DFT results

Calculations on SrCaRu2O6 (P4/mmm) (at 8 GPa) with GGA-PBEsol (remark: doubtful) yield a magnetic moment of 0.33 μB per atom.
With GGA-PBEsol, we obtain for zinc-blende aluminum nitride (+0.75% biaxial strain in the (111) plane) an ε(0) of 8.6. Experiment gives AlN (F-43m) a static permittivity of 8.07 (film, from the ellipsometric dielectric function).